[GGA-PBEsol] ordered In0.5Ga0.5Sb [No. 123], +2% [110] uniaxial strain (remark: doubtful: the k-mesh, or the interpolation on it, may be too coarse): E_strained − E_unstrained = 3.196 meV per atom, uniaxial stress (tension positive) = 1.890 GPa
[HSE] hexagonal GeO2: V/N = 14.1 Å³ per atom [experiment: volume 13.54 Å³/atom (298 K, diffraction)]
[LAK] ordered Li0.5Na0.5TaO3 [No. 38] (remark: doubtful: it includes the strain energy of another functional's geometry): formation enthalpy = -2.96 eV/atom
[GGA-PBEsol] RuNi7Si8 [Cm]: V/N = 12.1 Å³ per atom
[r²SCAN] Sr2InBiO2Te3 [Cm]: formation enthalpy = -1.57 eV/atom
[optPBE-vdW] Hf6MnAsP [No. 174], (0001)-layered antiferromagnetic order (remark: doubtful): maximum atom-resolved spin moment = 0.000 μ_B
[WC] ordered Ta0.5Nb0.5Co2Al [No. 123]: calculated VBM–CBM gap = 0.00 eV
[r²SCAN] HfSn2Te6, 2D sheet: calculated VBM–CBM gap = 0.00 eV
[r²SCAN] Cu2ZnSnSe4 [No. 121], +2.25% shear deformation between [110] and [001]: average distance from each atom to its closest neighbor = 2.435 Å, distance from selenium to the closest atom in its first coordination shell = 2.405 Å, distance from Se to its farthest first-shell neighbor = 2.594 Å
[r2SCAN-L] BaLaFeTaO6 [No. 82], -2.4% [100] uniaxial strain: magnetic moment per atom = 0.40 Bohr magnetons per atom
[r²SCAN] La3YSc2O6 [No. 12], -0.5% [001] uniaxial strain: a = 6.648 Å, unit-cell parameter b = 11.53 Å, unit-cell parameter c = 6.612 Å, crystallographic density D_x = 4.798 g cm⁻³, average distance from each atom to its closest neighbor = 2.150 Å, distance from yttrium to the closest atom in its first coordination shell = 2.138 Å
[r²SCAN] Sc2GeTe4 [No. 119]: a = 5.908 Å, unit-cell parameter c = 11.72 Å, crystallographic density D_x = 5.465 g cm⁻³, average distance from each atom to its closest neighbor = 2.909 Å
[r²SCAN] ordered Ga0.2Al0.8P0.8As0.2 [No. 160], +1.2% shear deformation between [0001] and [11-20]: average distance from each atom to its closest neighbor = 2.373 Å, distance from gallium to the closest atom in its first coordination shell = 2.369 Å, distance from Ga to its farthest first-shell neighbor = 2.384 Å
[LDA] As4S2TeSeCl4 [No. 8]: calculated VBM–CBM gap = 0.88 eV
[LDA] ordered PuSe0.25S0.75 [No. 221], +0.8% (001) biaxial strain: density of states within about 0.2 eV of the Fermi energy = 3.274 states/eV per atom, near-E_F spin polarization = 89.10 %, maximum atom-resolved spin moment = 4.780 μ_B, E_strained − E_unstrained = 2.399 meV per atom, mean biaxial stress (tension positive) = 2.089 GPa
[r²SCAN] GeCu2O4 [C2/c], -1.5% biaxial strain in the (110) plane, other dimensions held: maximum atom-resolved spin moment = 0.668 μ_B, E_strained − E_unstrained = 4.715 meV per atom, mean biaxial stress (tension positive) = -4.172 GPa [experiment: unstrained GeCu2O4 (I41/amd): ordered moment 0.89 μB (for Cu, 2 K, neutron powder diffraction)]
[GGA-PBEsol] B2 CoSi, -1.6% [001] uniaxial strain: magnetic moment per atom = 0.23 Bohr magnetons per atom
[GGA-PBEsol] VAu [No. 221]: V/N = 15.8 Å³ per atom
[PBEsol+D3] ZnAl2O4 [No. 111]: calculated smallest direct gap = 3.150 eV
[MACE-MPA-0 (machine-learned potential)] Zn2CuGaSe4 [Pmm2]: total-energy difference E − E(ordered I-42m) = 43.54 meV per atom
[GGA-PBEsol] Eu3ScPt4 [No. 123]: magnetic moment per atom = 2.55 Bohr magnetons per atom
[r²SCAN] NiAgCu2 [P2/m], +2% biaxial strain in the (100) plane, other dimensions held: density of states within about 0.2 eV of the Fermi energy = 0.493 states/eV per atom, average band velocity magnitude at E_F = 5.210 10⁵ m/s, E_strained − E_unstrained = 10.22 meV per atom, mean biaxial stress (tension positive) = 6.316 GPa
[MACE-MPA-0 (machine-learned potential)] Sc2TiO5 [No. 63], +0.8% (001) biaxial strain: V/N = 13.0 Å³ per atom
[GGA-PBEsol] LuSc3In2F14 [No. 44]: V/N = 14.6 Å³ per atom